Simulation summary

CuInSTe (R3m) by GGA-PBEsol -> volume 25.3 Å^3/atom
orthorhombic HfTiSi₄(010) surface (Amm2, no. 38), 7.2 Å thick by GGA-PBE -> work function Φ 4.52 eV
monoclinic ScInAlN₃ (Cc, no. 9) by r²SCAN -> ΔE_f -1.19 eV per atom
T2-MgAl₂C₂ (P-3m1, no. 164) by GGA-PBEsol -> cell length a 3.375 Å, lattice constant c 5.774 Å; vs observed: a = 3.377, c = 5.817 Å (298 K, diffraction)
tetragonal palladium(II) selenide (P4₂/m, no. 84) by DFT-LDA -> calculated bandgap energy 0.00 eV; vs observed: band gap 0.2 eV (B34, polycrystal, thermal gap, n-type)
body-centered tetragonal zinc(II) oxide(110) surface, 17.6 Å thick by GGA-PBEsol -> calculated direct gap E_g,dir 0.883 eV; vs observed: bulk ZnO (wurtzite, P63mc): band gap 3.37 eV
cubic Cd₃HgTe₄ (P-43m, no. 215), Se at the Te position (SeTe), site fraction 1/16 by GGA-PBE (remark: doubtful: it includes the strain energy of another functional's geometry) -> substitution energy E_sub -0.34 eV
MnP-type PtGe (Pnma) by GGA-PBEsol -> volume 16.2 Å^3/atom; vs observed: volume 16.08 Å³/atom (diffraction)
LiIrGa2 (Fm-3m) by GGA-PBEsol -> mean density of states in a window of roughly ±0.4 eV centred on E_F 0.389 states/eV per atom
nevskite (BiSe) (P-3m1) by PBE+D3(BJ) -> cell length a 4.221 Å, lattice constant c 22.64 Å; vs observed: a = 5.99 Å (298 K)
trigonal Ga₂NAs(11-20) surface (P3m1, no. 156), 7.3 Å thick by RPBE -> conduction band minimum below the vacuum level 4.29 eV
orthorhombic TiGe₂O₆ (C222, no. 21) by HSE03 -> calculated bandgap energy 5.66 eV